| Compound | Space group | System | experimental value | Theory | Remark | Result |
|---|---|---|---|---|---|---|
| strontium chromium rhenium oxide | Fm-3m | - | - | r2SCAN+rVV10 | doubtful | density of electronic states g(E) within roughly 0.2 eV on either side of the Fermi level 0.522 states/eV per atom |
| PbSiGeC | R3m | - | - | PET-OMAD-S (machine-learned potential) | - | modulus of rigidity (Hill average) 39.64 GPa; Hill Young's modulus E_H 101.8 GPa; single-crystal elastic constant C11 142.6 GPa; single-crystal elastic constant C12 46.77 GPa; single-crystal elastic constant C13 41.03 GPa; single-crystal elastic constant C33 163.2 GPa |
| Ga2Al3N4As | R3m | - | - | PET-OMAD-S (machine-learned potential) | - | modulus of rigidity (Hill average) 59.53 GPa; Hill Young's modulus E_H 156.7 GPa; single-crystal elastic constant C11 217.7 GPa; single-crystal elastic constant C12 79.45 GPa; single-crystal elastic constant C13 107.8 GPa; single-crystal elastic constant C33 272.8 GPa |
| Ga₂Pd₂Sm | I4/mmm | - | - | LDA | - | net spin moment 1.19 Bohr magnetons per atom |
| Al₃LuLa₂O₉ | P-3m1 | - | - | r2SCAN+rVV10 | - | orientationally averaged effective hole mass (harmonic average) 0.849 m0 |
| titania(B) | C2/m | under biaxial strain of -3% in the (001) plane, other dimensions fixed | - | Buckingham (force field) | - | energy relative to the unstrained structure 32.84 meV atom⁻¹; avg. in-plane stress (+ = tension) -16.03 GPa |
| magnesium niobate | P-42₁m | uniaxially strained by +1.5% along [110] | unstrained MgNb2O6 (Pbcn): optical gap = 4.2 eV (single crystal, 15 K, optical absorption edge) | HSE06@PBE | - | calculated band gap E_g 4.42 eV |
| RhNiAl2 | P4/mmm | -1.2% uniaxial strain along [001] | - | WC | - | density of electronic states g(E) within roughly 0.2 eV on either side of the Fermi level 0.451 states/eV per atom; mean carrier speed at the Fermi energy 4.346 10⁵ m/s |